Simulation summary

We ran r²SCAN+U on lanthanum iron oxide (LaFeO<sub>3</sub>) (I4/mcm, tetragonal) and found that its volume per atom is 12 Å3/atom. In experiments on LaFeO3 (Pnma), the volume is 12.10 Å³/atom (50 K, diffraction).